BeGa2O4 (space group Pnma) was studied in HSEsol, where its calculated smallest direct gap equals 4.95 eV, its calculated density equals 4.68 g/cm^3 and its energy above the convex hull of competing phases equals 46 meV/atom. Within HSE06, Mo2O5F2 (space group Cm) is found to have a calculated smallest direct gap of 2.86 eV and a calculated band gap including spin-orbit coupling of 1.58 eV. YBiO3 (space group R-3) was studied in HSE06, where its calculated smallest direct gap equals 4.95 eV, its calculated density equals 6.08 g/cm^3 and its energy above the convex hull of competing phases equals 100 meV/atom. In experiments on YBiO3 (defective fluorite-type cubic, Fm-3m), the smallest direct gap is 3.6 eV (film, spectroscopic ellipsometry and optical transmission). Within r²SCAN+rVV10, W2MoS6 (space group P63/mcm) is found to have a calculated smallest direct gap of 1.11 eV. Within HSE06, Cs2Cd2ZnSnSb4 (space group C222) is found to have a calculated smallest direct gap of 0.46 eV, a calculated band gap including spin-orbit coupling of 0.33 eV, a calculated density of 4.96 g/cm^3 and an energy above the convex hull of competing phases of 79 meV/atom. TiReO4 (space group P2/c) was studied in r²SCAN+rVV10, where its calculated smallest direct gap equals 0.58 eV. Within HSE06, KTl2AlF6 (space group Fm-3m) is found to have a calculated smallest direct gap of 5.83 eV and a calculated band gap including spin-orbit coupling of 5.60 eV. Ac2ScAlO6 (space group C2/m) was studied in HSE06, where its calculated smallest direct gap equals 5.56 eV. Within HSEsol, KCuSn2Te3 (space group P63mc) is found to have a calculated smallest direct gap of 1.01 eV, a calculated band gap including spin-orbit coupling of 0.81 eV, a calculated density of 5.64 g/cm^3 and an energy above the convex hull of competing phases of 22 meV/atom. BaMoO4 (space group P21/c) was studied in r²SCAN+U, where its calculated smallest direct gap equals 3.66 eV. In experiments on BaMoO4 (I41/a), the optical gap is 4.43 eV (at an unstated temperature, by optical absorption, on a single crystal). WO3 (space group P6) was studied in HSE06, where its calculated smallest direct gap equals 3.83 eV. In the lab, WO3 (P21/c) shows a smallest direct gap of 3.5 eV (direct optical gap, photoelectrochemical). Within HSE06, Ca2GeSe4 (space group Pnma) is found to have a calculated smallest direct gap of 2.88 eV.